DFT results

Compound & Symmetry & Case & Method & Remark & Result & experimental value \\
\hline
monoclinic MgZn$_2$O$_3$ & No. 6 & neutral magnesium vacancy defect (v$_{Mg}$) (site 2 of 2), 24-atom supercell & GGA-PBEsol & - & calculated maximum gap around the Fermi energy 1.359 eV; calculated HOMO-LUMO energy gap ΔE$_{HL}$ 0.000 eV & MgZn2O3 (alloy, P63mc): band gap = 3.99 eV (film, optical transmission) \\
tetragonal Al$_3$N$_2$P & No. 119 & neutral aluminum vacancy defect (v$_{Al}$) (next to 4 N), 54-atom supercell & BLYP+D3(BJ) & - & calculated maximum gap around the Fermi energy 0.632 eV; calculated HOMO-LUMO energy gap ΔE$_{HL}$ 0.000 eV & - \\
monoclinic Co$_3$NiAg$_2$Al$_{15}$ & No. 8 & - & MACE-MPA-0 (machine-learned potential) & - & arithmetic mean of the Voigt and Reuss shear moduli 37.42 GPa; modulus of elasticity (Hill average) 99.66 GPa; highest Γ-point phonon frequency of the simulation cell 296.1 cm^-1; enthalpy of mixing ΔH$_{mix}$ from the R3m end members CoNiAl$_5$ and CoAgAl$_5$ 13.09 meV/atom; VRH Poisson's ratio 0.332; longitudinal sound velocity v$_l$ (polycrystalline) 5.718 km/s & - \\
1T-zirconium(IV) telluride & - & lutetium dopant on a zirconium site (Lu$_{Zr}$), 1 of 9 replaced & r2SCAN+rVV10 & - & DOS near E$_F$ (about ±0.4 eV) 0.212 states/eV per atom & - \\
rhombohedral KInI$_3$ & No. 146 & - & GGA-PBEsol & - & heat of formation -1.04 eV per atom & - \\
orthorhombic Sr$_2$Sn$_2$Bi & No. 65 & (110) surface, 4.4 Å thick film & HISS & doubtful: it includes the strain energy of another functional's geometry & surface formation energy 0.63 J m-2 & - \\
tetragonal Ca$_2$NiAuN & No. 123 & - & DFT-LDA & - & DOS near E$_F$ (about ±0.4 eV) 0.494 states/eV per atom & - \\
tetragonal MnRh$_5$Cu$_2$ & No. 139 & (100) surface, 7.5 Å thick film & GGA-PBEsol & - & DOS near E$_F$ (about ±0.2 eV) 1.299 states/eV per atom; spin polarization around the Fermi energy 26.75 %; highest spin magnetic moment among all atomic sites 3.452 Bohr magnetons & - \\